| compound | symmetry | system | functional | result | measured |
|---|---|---|---|---|---|
| La3GdY4Bi4 | C2/m | - | GGA-PBEsol | ΔH_mix relative to LaYBi (I4/mmm) and GdYBi (I4/mmm) 6.647 meV/atom; VRH Poisson's ratio 0.247; polycrystalline longitudinal sound velocity 3.552 km/s; aggregate shear-wave velocity V_S 2.059 km/s; elastic Debye temperature θ_D 220.5 K | - |
| antiperovskite Sr3SnO | Pm-3m | +1.6% uniaxial strain along [001], other dimensions held | GGA-PBEsol | frequency of the lowest Γ-point optical mode (negative values denote imaginary frequencies) 81.06 cm⁻¹ | - |
| LiNbIrIn | No. 216 | - | PBEsol+DMFT | largest paramagnetic-state d-shell local moment at long times 0.000 μ_B; largest instantaneous d-electron local moment 1.733 μ_B | - |
| ZnSe | - | at 2 GPa | N12-SX | volume per atom 22 Å^3/atom | ZnSe (F-43m) at ambient pressure: volume = 22.76 Å³/atom (diffraction) |
| Au2P2Se3S | No. 1 | - | r2SCAN+D3(BJ) | volume per atom 23 Å^3/atom | - |
| SnPb3O8 | No. 6 | - | GGA-PBEsol | B_0 108 GPa | - |
| CdSn3 | No. 139 | - | HSE | volume per atom 26 Å^3/atom | - |
| 3C-SiC | No. 216 | +0.5% biaxial strain in the (110) plane | PET-MAD-S 1.6 (machine-learned potential) | average lattice thermal conductivity at 300 K 447.0 W/(m K); lattice thermal conductivity (κ_xx + κ_yy + κ_zz)/3 at 300 K with one isotope per element 508.0 W/(m K) | unstrained SiC (3C, F-43m): thermal conductivity = 5 W/(cm K), or 500 W/(m K) (298 K) |